First-principles data

Pt3SSe5 [P31m] by vdW-DF3-opt1 => V/N 19.8 Å³ per atom
sodium lithium actinium phosphide NaLi2AcP2 [P-3m1] by PBEsol => extinction coefficient k at 193 nm 2.306
yttrium niobium oxide Y3NbO7 [Cmcm], biaxially strained by +0.8% in the (001) plane by r2SCAN => V/N 13.2 Å³ per atom
CsPbCO3H [P-6m2], pressure: 1.5 GPa by LDA => hole effective mass (harmonic mean over directions) 0.084 mₑ
V7Ag [Im-3m] by r²SCAN+SOC => density of electronic states g(E) within roughly 0.2 eV on either side of the Fermi level 1.274 states/eV per atom
CsGeSbI6 [P-31m] by HSE06 => calculated band gap 0.71 eV
Sr2CoO3Cl [P4/nmm], spins ferromagnetic by PBEsol => calculated band gap 0.00 eV
magnesium cadmium zinc telluride MgCd2Zn4Te7 [R3m], (0001) biaxial strain, ε∥ = +1.5%, ε⊥ = 0 by HSE06 => calculated smallest direct gap 1.697 eV
CsMg4SbAs2 [P4/mmm] by LDA => enthalpy of formation -0.61 eV/atom
sodium molybdenum indium fluoride NaMoIn2F6 [Fm-3m] by PBEsol (remark: doubtful) => hole effective mass (harmonic mean over directions) 7.121 mₑ
Sn2GeS6 [P-3m1] by r²SCAN+rVV10 => enthalpy of formation -0.48 eV/atom
Ni2CuAl4 intermetallic [R-3m] by MACE-MPA-0 (machine-learned potential) (remark: without LO-TO splitting) => highest phonon wavenumber at q = 0 (without LO–TO splitting) 338 cm^-1
Ir2SnPb7 intermetallic [Cm], biaxially strained by +1.5% in the (001) plane by PET-OMat-S (machine-learned potential) => V/N 27.3 Å³ per atom
calcium cobalt oxide Ca3Co2O6 [R-3c] by r2SCAN => total magnetic moment per atom 0.36 μ_B/atom; vs experimental value: saturation moment per atom 0.4364 μB (Ca3Co2O6-type chain structure, magnetization)
Hf2TiW3C2 [P3m1] by LDA (remark: doubtful: it includes the strain energy of another functional's geometry) => enthalpy of formation -0.14 eV/atom
zirconium manganese germanide ZrMnGe [P-62m], UUD spin structure by LDA => ΔE vs. the calculation with initially parallel spins 0.000 meV per Mn atom
CdBiAsO5 [P-1] by HSE06 => calculated band gap 4.52 eV
B5P2As2Sb [R3m] by GFN1-xTB (tight binding) => lowest q = 0 optical phonon frequency ν_opt (minus sign if imaginary) 73.02 cm^-1
SnTiH6 [Fm-3m] by optB86b-vdW => V/N 13.5 Å³ per atom
AlAsO4 [C2221] by PBEsol => calculated band gap 3.96 eV
Ga7N6Sb [R3m] by SevenNet-0 (machine-learned potential) => V/N 14.0 Å³ per atom
fluorite-type AuIn2, +5.4% [001]/[110] shear strain by HSE06 (remark: doubtful) => E(ε) − E(0) 2.998 meV per atom
InLiO2 [P63/mmc] by PBEsol => conduction-band effective mass 0.32 mₑ
K4Na2SbBi [P-6m2] by PBEsol => calculated smallest direct gap 0.201 eV